DFT results

When ZrLuN2 (No. 123) is calculated with rMS-RPBEl, the mean density of states in a window of roughly ±0.2 eV centred on EF is 0.217 states/eV per atom and the ⟨vF⟩ is 9.199 10⁵ m/s.
We ran r2SCAN meta-GGA on ZnAg2SiO4 (No. 7) (+1.6% biaxial strain in (001), no Poisson relaxation) and found that its electron effective mass m* is 0.33 m_0.
We ran MACE-MPA-0 (machine-learned potential) on CrFe5Al4 (P4/mmm) and found that its formation energy from the elements is -0.26 eV/atom.
We ran SOGGA on Cu4Ni5Co (No. 123) and found that its magnetic moment is 0.30 Bohr magnetons per atom.
We ran DFT (PBEsol) on Ga2Al4AsSb5 (P3m1) and found that its shear modulus (VRH average) is 30.95 GPa, its Hill-averaged Young's modulus is 78.31 GPa, its single-crystal elastic constant C11 is 102.2 GPa, its single-crystal elastic constant C12 is 35.15 GPa and its single-crystal elastic constant C13 is 29.34 GPa.
We ran evGW0@r²SCAN on BaGeBr6 (No. 225) and found that its computed smallest valence-to-conduction band gap at the same k-point is 3.601 eV.
When Zn4RhIrSr2 (No. 38) is calculated with r2SCAN meta-GGA, the crystal density is 7.130 g cm⁻³, the mean nearest-neighbour distance is 2.682 Å, the cell length a is 7.368 Å, the b lattice parameter is 4.182 Å, the unit cell dimension c is 11.06 Å and the average first-shell bond length around the Sr site is 3.470 Å.
When Ga2Cr2SeS5 (No. 8) (magnetic ordering: ferromagnetic) is calculated with DFT-LDA, the magnetic moment is 0.60 Bohr magnetons per atom.
When Ga2Hf4S (No. 12) is calculated with r2SCAN meta-GGA (remark: doubtful), the volume per atom is 18.6 Å3/atom.
When ordered Ti0.8Zr0.2Fe (No. 123) is calculated with DFT (PBEsol), the mean density of states in a window of roughly ±0.2 eV centred on EF is 0.424 states/eV per atom, the shear modulus (VRH average) is 87.89 GPa, the Hill-averaged Young's modulus is 230.1 GPa, the single-crystal elastic constant C11 is 379.4 GPa, the single-crystal elastic constant C12 is 100.7 GPa and the single-crystal elastic constant C13 is 118.4 GPa.
When Li2MgSiS2Te2 (C2) is calculated with WC, the volume per atom is 24.5 Å3/atom.
When ordered Ga0.6Al0.4As (No. 119) (+1.5% uniaxial deformation along [100]) is calculated with TPSS, the computed band gap Eg is 0.92 eV. In the lab, Ga0.6Al0.4As (alloy, F-43m) shows a band gap of 1.92 eV (film, 296 K, band-edge photoluminescence peak energy, composition by AES).
We ran DFT (PBEsol) on LiMg3Ba4 (No. 123) (remark: without LO-TO splitting) and found that its highest optical phonon frequency at Γ is 219 cm⁻¹.
When Pb5SnSe5Te (No. 10) (under 3 GPa pressure) is calculated with DFT (PBEsol), the volume per atom is 27.4 Å3/atom.
We ran r²SCAN+D3(BJ) on CF5NS2 (No. 2) and found that its electron effective mass m* is 3.38 m_0.
We ran DFT (PBEsol) on Au2AgCsSe2 (No. 15) and found that its formation energy from the elements is -0.41 eV/atom.
When antiperovskite La3InN (Pm-3m) is calculated with DFT (PBEsol) (remark: without LO-TO splitting), the highest optical phonon frequency at Γ is 313 cm⁻¹.
When C38H52N2S2 (No. 2) is calculated with r²SCAN+D3(BJ) (remark: doubtful: the cell isn't fully relaxed), the volume per atom is 8.5 Å3/atom. In the lab, it shows a volume of 8.95 Å³/atom (100 K, diffraction).
We ran HSE06@PBE on Al8PAs3Sb4 (No. 5) (-0.75% uniaxial deformation along [010]) and found that its computed band gap Eg is 1.74 eV.
When alpha-KrF2 (under 1.5 GPa pressure) is calculated with HSE06+D3, the volume change is -11.00 %.
When V3Hf2N5 (No. 187) is calculated with DFT-LDA (remark: doubtful: it includes the strain energy of another functional's geometry), the formation energy from the elements is -1.49 eV/atom.
We ran TASK on TiS (No. 194) (under 3 GPa pressure) and found that its ⟨vF⟩ is 2.809 10⁵ m/s.
When RhIr2Fe (No. 119) is calculated with HISS, the computed band gap Eg is 0.00 eV.
We ran HSE06 hybrid DFT on NbBi2LiO6 (No. 146) and found that its volume per atom is 13.6 Å3/atom.
When Ag4Ni3Co (No. 160) is calculated with DFT (PBEsol), the cell length a is 2.692 Å, the unit cell dimension c is 52.17 Å, the crystal density is 10.14 g cm⁻³ and the mean nearest-neighbour distance is 2.603 Å.
When Co2MoTi3 (No. 164) is calculated with PET-OMat-S (machine-learned potential), the single-crystal elastic constant C44 is 85.08 GPa, the Poisson's ratio from the Hill-averaged bulk and shear moduli is 0.315, the vL (polycrystal) is 6.126 km/s, the polycrystalline transverse sound velocity is 3.187 km/s and the ΘD (elastic) is 441.2 K.
When LiMg2AlSe4 (I-4) is calculated with r2SCAN meta-GGA, the computed smallest valence-to-conduction band gap at the same k-point is 3.328 eV.
We ran HSE06 hybrid DFT on Hg3BeS4 (No. 215) (+1.2% isotropic strain within the (001) plane) and found that its computed smallest valence-to-conduction band gap at the same k-point is 1.464 eV, its harmonic mean of the directional hole effective masses is 0.860 m_0, its strain energy is 1.400 meV per atom and its mean in-plane stress σ∥ (positive = tensile) is 0.840 GPa.
When HfZr7Si8 (Cm) is calculated with r2SCAN meta-GGA, the volume per atom is 17.6 Å3/atom.
We ran HSE06 hybrid DFT on GaAl3BAs5 (R3m) (R3m order with 14% unlike pairs) and found that its volume per atom is 21.0 Å3/atom.
We ran r2SCAN meta-GGA on GaCoRhHf (No. 216) and found that its computed band gap Eg is 0.00 eV.
We ran SCAN on Tl3ClBr2 (No. 164) and found that its formation energy from the elements is -1.04 eV/atom.